DFT results

1. monoclinic Ca2InSbO6 (C2/m, No. 12), biaxially strained by -0.8% in the (100) plane: DFT (LDA) calculated band gap 2.25 eV [experiment: unstrained Ca2InSbO6 (P21/c): band gap 4.5 eV (powder, diffuse reflectance)]
2. tetragonal GaAl4N2As3 (I-4m2, No. 119): WC calculated band gap 0.00 eV
3. orthorhombic Nb5Cr (Cmmm, No. 65): WC calculated band gap 0.00 eV
4. tetragonal Al2AsSb (P-4m2, No. 115), -0.5% axial strain in the [110] direction: MS2 calculated band gap 1.12 eV
5. orthorhombic Ge2Sn5Si (Cmm2, No. 35), biaxially strained by -1.5% in the (001) plane: DFT (r2SCAN) calculated band gap 0.00 eV
6. orthorhombic CN (Pnnm, No. 58), biaxially strained by -0.5% in the (010) plane: hybrid DFT (HSE06) calculated band gap 5.30 eV
7. Ag2HgGeS3Te (Cm), -1.5% biaxial strain in the (001) plane: hybrid DFT (HSE06) calculated band gap 0.89 eV
8. cubic TiMnCoSn (F-43m, No. 216), biaxially strained by +3% in the (001) plane: HISS (remark: doubtful) calculated band gap 1.03 eV
9. orthorhombic Sn3ZnO4 (Amm2, No. 38), biaxially strained by -1% in the (001) plane: LDA+U calculated band gap 0.58 eV
10. orthorhombic Mn3Mo (Immm, No. 71), biaxially strained by -2.4% in the (001) plane: TM calculated band gap 0.00 eV
11. rhombohedral SrB2HfO6 (R-3c, No. 167): DFT (LDA) calculated band gap 5.09 eV
12. Ba4RhAsBr2 (P2/m): GW (G0W0 from r2SCAN) calculated band gap 1.56 eV
13. AlGaPSb (Pmc21): PBEsol+D3(BJ) calculated band gap 0.30 eV
14. monoclinic Sr4TiSnO8 (C2/m, No. 12): DFT (LDA) calculated band gap 3.23 eV
15. tetragonal Pb5S4Se (I4/mmm, No. 139): HISS calculated band gap 0.92 eV
16. Al4N3P (P-43m), +2.25% biaxial strain in the (001) plane: N12-SX calculated band gap 0.43 eV
17. tetragonal MgSc3Co2 (P4/mmm, No. 123): DFT (PBEsol) calculated band gap 0.00 eV
18. rhombohedral ZrS2 (R-3m, No. 166): rVV10+SOC calculated band gap 0.73 eV [experiment: ZrS2 (P-3m1): band gap 1.68 eV (n-type)]
19. tetragonal AuAlTe2 (I-42d, No. 122): WC calculated band gap 0.20 eV
20. triclinic AgZn2I5 (P1, No. 1), pressure: 4.5 GPa: hybrid DFT (HSE06) calculated band gap 3.15 eV
21. orthorhombic MgZnO2 (Pmmn, No. 59): hybrid DFT (HSE06) calculated band gap 4.19 eV [experiment: Mg0.5Zn0.5O (alloy): band gap 4.5 eV (film, metastable solid solution)]
22. tetragonal Mg4LaCd (P4/mmm, No. 123): hybrid DFT (HSE06) calculated band gap 0.00 eV
23. tetragonal W2Si (I4/mcm, No. 140): rMS-RPBEl calculated band gap 0.00 eV
24. trigonal Ba3SrTa2O9 (P-3m1, No. 164): GLLB-SC calculated band gap 6.25 eV